Simulation summary

## C [R-3m]
GFN1-xTB (tight binding) results
remark: without LO-TO splitting
maximum zone-center phonon frequency (no LO-TO splitting): 1502 cm^-1
experiment: C (diamond, Fd-3m): highest zone-centre phonon = 1333 cm⁻¹ (single crystal, confocal micro-Raman)

## rhombohedral MoSTe [R3m]
r2SCAN+D3(BJ) results
remark: without LO-TO splitting
maximum zone-center phonon frequency (no LO-TO splitting): 419 cm^-1

## monoclinic Te$_2$PbO$_6$ [P2$_1$/c]
MACE-MPA-0 (machine-learned potential) results
remark: doubtful: it relaxed to a cell whose proportions differ from the given one's by over 8%; without LO-TO splitting
maximum zone-center phonon frequency (no LO-TO splitting): 670 cm^-1

## FeCo2Ni3 [C2/m]
PET-OMat-S (machine-learned potential) results
remark: without LO-TO splitting
maximum zone-center phonon frequency (no LO-TO splitting): 272 cm^-1